{"formula": "NaCl-type HLi", "case": "+0.8% uniaxial strain along [111]", "xc": "PBEsol", "lowest q = 0 optical phonon frequency ν_opt (minus sign if imaginary) [cm^-1]": 620.9, "average electronic part of the relative permittivity": 4.700, "mean long-wavelength refractive index": 2.168, "ne − no": 0.000, "measured": "unstrained HLi (Fm-3m): electronic permittivity = 3.6 (table mostly at 300 K), refractive index = 1.9 (prism indices at 436-589 nm extrapolated to infinite wavelength)"}
{"formula": "GaAl2", "sg": "I4/mmm", "xc": "PBEsol", "⟨vF⟩ [10⁵ m/s]": 13.38}
{"formula": "As2O5", "sg": "Fdd2", "case": "+2.4% biaxial strain in the (100) plane", "xc": "LDA", "average volume per atom [Å3/atom]": 14.4, "measured": "unstrained As2O5 (P212121): volume = 12.07 Å³/atom (diffraction)"}
{"formula": "ordered AlP0.25As0.75", "sg": "P-4m2", "xc": "GFN1-xTB (tight binding)", "lowest q = 0 optical phonon frequency ν_opt (minus sign if imaginary) [cm^-1]": 54.73}
{"formula": "ilmenite O3SnZn", "case": "+1% biaxial strain in the (0001) plane", "xc": "PBE", "strain energy per atom [meV/atom]": 2.345, "average in-plane normal stress (+ tensile, − compressive) [GPa]": 3.090}
{"formula": "PX-phase O3PbTi", "xc": "r²SCAN", "electron effective mass m* [m_0]": 1.13}
{"formula": "O2Sr", "sg": "I4/mmm", "xc": "rSCAN", "reciprocal of the direction-averaged inverse hole effective mass [m_0]": 2.382}
{"formula": "Cu2PbO2", "sg": "C2/c", "case": "-1.5% biaxial strain in the (010) plane", "xc": "r²SCAN", "average volume per atom [Å3/atom]": 14.9, "measured": "unstrained Cu2PbO2 (C2/c): volume = 15.08 Å³/atom (diffraction)"}
{"formula": "rock-salt MgS", "sg": "Fm-3m", "xc": "GLLB-SC", "calculated electronic band gap [eV]": 5.39}
{"formula": "NbO8Ru2Ti", "sg": "Cmmm", "xc": "PET-OMat-S (machine-learned potential)", "average volume per atom [Å3/atom]": 11.2}
{"formula": "SnSi7", "sg": "P-43m", "case": "-1% biaxial strain in the (001) plane", "xc": "PBE", "average volume per atom [Å3/atom]": 21.8}
{"formula": "In2N3Y", "sg": "C2/c", "case": "-4.5% biaxial strain in the (001) plane", "xc": "PBEsol", "average volume per atom [Å3/atom]": 12.3}
{"formula": "L21 AuCuZn2", "case": "+2% uniaxial strain along [111]", "xc": "PBE", "average volume per atom [Å3/atom]": 14.7, "measured": "unstrained AuCuZn2 (Fm-3m): volume = 14.26 Å³/atom (diffraction)"}
{"formula": "PtRu5", "sg": "P-6m2", "xc": "TPSS", "near-Fermi-level density of states (DOS, window half-width ≈ 0.2 eV) [states/eV per atom]": 0.908}
{"formula": "Hf2O6PbSr", "sg": "Pmm2", "xc": "HSE06", "calculated Eg (direct) [eV]": 4.620}
{"formula": "GaO4TlZn", "sg": "R3m", "xc": "PBE", "remark": "doubtful", "reciprocal of the direction-averaged inverse hole effective mass [m_0]": 0.523}
{"formula": "Nb2CN", "sg": "C2/m", "xc": "PET-OMAD-S (machine-learned potential)", "average volume per atom [Å3/atom]": 10.8}
{"formula": "Nb2AsP", "sg": "Pc", "case": "-0.5% uniaxial strain along [100]", "xc": "PBE", "calculated electronic band gap [eV]": 0.00}
{"formula": "wurtzite BP", "sg": "P63mc", "case": "at 2.5 GPa", "xc": "PET-MAD-S 1.6 (machine-learned potential)", "average volume per atom [Å3/atom]": 11.5, "measured": "BP (F-43m) at ambient pressure: volume = 11.68 Å³/atom (diffraction)"}
{"formula": "HfN4Ti2Zr", "sg": "Pmm2", "xc": "MACE-MPA-0 (machine-learned potential)", "G_Hill [GPa]": 152.6, "Young's modulus (Voigt–Reuss–Hill average) [GPa]": 380.8}
{"formula": "O5S2Ti2Y2", "sg": "I4/mmm", "case": "at 8 GPa", "xc": "PBEsol", "average volume per atom [Å3/atom]": 13.9}
{"formula": "rock-salt SrTe", "sg": "Fm-3m", "case": "+1% uniaxial strain along [111]", "xc": "PBEsol", "strain energy per atom [meV/atom]": 0.320, "uniaxial stress σ (positive in tension) [GPa]": 0.395}
{"formula": "Ag2O5SiV", "sg": "P4/nmm", "xc": "r²SCAN", "net magnetic moment μ [Bohr magnetons per atom]": 0.11}
{"formula": "NiSi", "sg": "Pmmn", "case": "+2.4% biaxial strain in the (010) plane", "xc": "SCAN", "near-Fermi-level density of states (DOS, window half-width ≈ 0.2 eV) [states/eV per atom]": 0.271, "⟨vF⟩ [10⁵ m/s]": 6.116}
{"formula": "O6Os2Rb β-pyrochlore", "case": "+2% biaxial strain in the (001) plane", "xc": "PET-OMat-S (machine-learned potential)", "strain energy per atom [meV/atom]": 8.122, "average in-plane normal stress (+ tensile, − compressive) [GPa]": 4.187}
{"formula": "SSeSn", "sg": "P1", "xc": "HSE06@PBE", "calculated electronic band gap [eV]": 2.22, "measured": "SSeSn (alloy, P-3m1): band gap = 1.59 eV (nanostructure, diffuse reflectance)"}
{"formula": "CdCl2", "sg": "R-3m", "case": "-0.75% uniaxial strain along [1-100]", "xc": "LDA", "average volume per atom [Å3/atom]": 23.1, "measured": "unstrained CdCl2 (R-3m): volume = 24.94 Å³/atom (diffraction)"}
{"formula": "CdPbSeTe", "sg": "R3m", "xc": "SevenNet-0 (machine-learned potential)", "average volume per atom [Å3/atom]": 29.1}
{"formula": "MoSe4Sn", "sg": "P-6m2", "xc": "r²SCAN", "near-Fermi-level density of states (DOS, window half-width ≈ 0.2 eV) [states/eV per atom]": 0.263}
{"formula": "α-ThSi2-type Si2Sr", "xc": "LAK", "near-Fermi-level density of states (DOS, window half-width ≈ 0.2 eV) [states/eV per atom]": 0.269}
{"formula": "CoFe2Ni", "sg": "Pmmm", "case": "+1% biaxial strain in the (100) plane", "xc": "PBEsol", "maximum first-shell bond length around nickel [Å]": 2.522, "lattice strain Δd/d0 of the (100) planes [%]": -0.701}
{"formula": "Ga5AlAs6", "sg": "Cm", "xc": "SevenNet-0 (machine-learned potential)", "remark": "without LO-TO splitting", "maximum zone-center phonon frequency (no LO-TO splitting) [cm^-1]": 305}